Q: What does DFT (LDA) give for ordered CaMg0.5Cd1.5Sb2 in Cm (remark: doubtful)?
A: The electron effective mass is 0.18 m_0.

Task: estimate the r2SCAN+rVV10 result for Mo3SSe4Te in Cm.
Answer: density 6.531 g/cm3, mean nearest-neighbour distance 2.462 Å, unit-cell parameter a 5.823 Å, lattice constant b 10.44 Å, lattice constant c 6.388 Å and lattice parameter β (conventional cell) 90.06 °

Q: What does hybrid DFT (HSE06) give for AlCoCu in I4mm?
A: The DOS near EF (about ±0.2 eV) is 0.279 states/eV per atom and the mean magnitude of the group velocity on the Fermi surface is 7.151 10⁵ m/s.

Q: What does DFT (r2SCAN) give for NTi6 in P-31m ((0001) biaxial strain, ε = +0.5%)?
A: The lowest zone-center optical phonon frequency (negative if imaginary) is 172.3 1/cm.

Task: estimate the rVV10 result for CN2Re9 in P-62m (remark: doubtful: it includes the strain energy of another functional's geometry).
Answer: heat of formation -0.02 eV atom⁻¹

Task: estimate the DFT (r2SCAN) result for ZnSiN2 in I-42d (at 3 GPa).
Answer: calculated minimum direct energy gap 3.964 eV

Task: estimate the DFT (PBEsol) result for Al5As4In2P3 in R3m.
Answer: volume per atom 23.2 Å³/atom

Q: What does r2SCAN+rVV10+SOC give for CuGaSeTe in I212121 (+0.8% biaxial strain in the (100) plane)?
A: The volume per atom is 24.3 Å³/atom.

Task: estimate the PET-OMAD-S (machine-learned potential) result for Cd4S3Se2Sn in Imm2.
Answer: bulk elastic modulus 69 GPa

Task: estimate the DFT (PBEsol) result for I6NaRb2Tl in R-3.
Answer: lowest zone-center optical phonon frequency (negative if imaginary) 21.68 1/cm

Q: What does optB86b-vdW give for ordered GaSi0.5Ge0.5Te in Cm (remark: doubtful: it includes the strain energy of another functional's geometry)?
A: The mixing energy relative to GaGeTe and GaSiTe in the R-3m structure is 5.352 meV per atom.

Q: What does DFT (PBEsol) give for MgPb3SnTe5 in R3m?
A: The density is 7.408 g/cm3, the mean nearest-neighbour distance is 3.126 Å, the unit-cell parameter a is 4.460 Å, the lattice constant c is 54.74 Å and the average distance from the Mg site to its 6 nearest neighbors is 3.014 Å.

Task: estimate the hybrid DFT (HSE06) result for ordered MgGe0.5Si0.5N2 in I-4.
Answer: calculated minimum direct energy gap 4.877 eV

Q: What does MACE-MPA-0 (machine-learned potential) give for AlO8ScTa2 in Imm2?
A: The bulk elastic modulus is 197 GPa.

Q: What does DFT (PBEsol) give for Al4NP2Sb in P-4m2 (+1.6% (110) biaxial strain, out-of-plane dimension fixed) (remark: doubtful: the gap is so narrow that the bands may be crossed or inverted)?
A: The calculated band gap Eg is 0.08 eV.

Q: What does hybrid DFT (HSE06) give for As3Co4S4Sb in P1?
A: The calculated band gap Eg is 1.61 eV.

Task: estimate the TASK result for Cu2NiS3SiTe in Cm.
Answer: magnetic moment per atom 0.25 μB/atom

Task: estimate the AM05 result for BaAuSi in P63/mmc.
Answer: DOS near EF (about ±0.2 eV) 0.706 states/eV per atom

Q: What does r2SCAN+rVV10 give for Pb2S2Te3Zn3 in R3m?
A: The hole eff. mass (directional harmonic avg.) is 0.338 m_0.

Task: estimate the DFT (r2SCAN) result for HfSiO4 in P-421m.
Answer: lowest zone-center optical phonon frequency (negative if imaginary) 88.16 1/cm

Task: estimate the r2SCAN-L result for AgRhS2 in R-3m.
Answer: hole eff. mass (directional harmonic avg.) 0.970 m_0

Q: What does MGGAC give for LaNiRu in Imma?
A: The calculated band gap Eg is 0.00 eV.

Q: What does rMS-RPBEl give for Ag4BNi2Ti2 in I4/mmm?
A: The calculated band gap Eg is 0.00 eV.

Q: What does HISS give for YScCSe in P-6m2?
A: The lowest zone-center optical phonon frequency (negative if imaginary) is 84.31 1/cm.

Q: What does DFT (r2SCAN) give for CoGeMn2 in F-43m ((001) biaxial strain, ε = -1%) (remark: doubtful: the run may have ended in a false, metastable or unconverged electronic or spin state)?
A: The magnetic moment per atom is 2.23 μB/atom.
As measured, unstrained CoGeMn2 (F-43m) has a saturation moment per atom of 0.7475 μB (polycrystal, 5 K, SQUID).

Task: estimate the HLE17 result for ordered In0.4Ga0.4Al0.2P in I-4m2.
Answer: calculated minimum direct energy gap 1.744 eV

Task: estimate the DFT (r2SCAN) result for AgAl in P4/mmm.
Answer: ρλ figure of merit for basal-plane transport 8.630 10⁻¹⁶ Ω m² and out-of-plane (c-axis) ρλ product 8.799 10⁻¹⁶ Ω m²

Task: estimate the rVV10 result for mercury(II) bromide (HgBr2) in Cmc2_1.
Answer: calculated band gap Eg 1.63 eV
As measured, HgBr2 (Cmc21) has a band gap of 3.5 eV.

Task: estimate the DD-r2SCANH result for AgO2Sb in C2/c (same cell size and shape as NaSbO2).
Answer: calculated minimum direct energy gap 2.539 eV

Q: What does r2SCAN+D3(BJ)-ATM give for Ba2ZnO2ClBr in I4mm (remark: without LO-TO splitting)?
A: The maximum zone-center phonon frequency (no LO-TO splitting) is 390 1/cm.

Q: What does r2SCAN+rVV10 give for InGaB2N4 in I-42m (+1.6% biaxial strain in the (110) plane)?
A: The calculated band gap Eg is 2.01 eV.

Task: estimate the r2SCAN+SOC result for CGePb2 in P3m1.
Answer: volume per atom 24.8 Å³/atom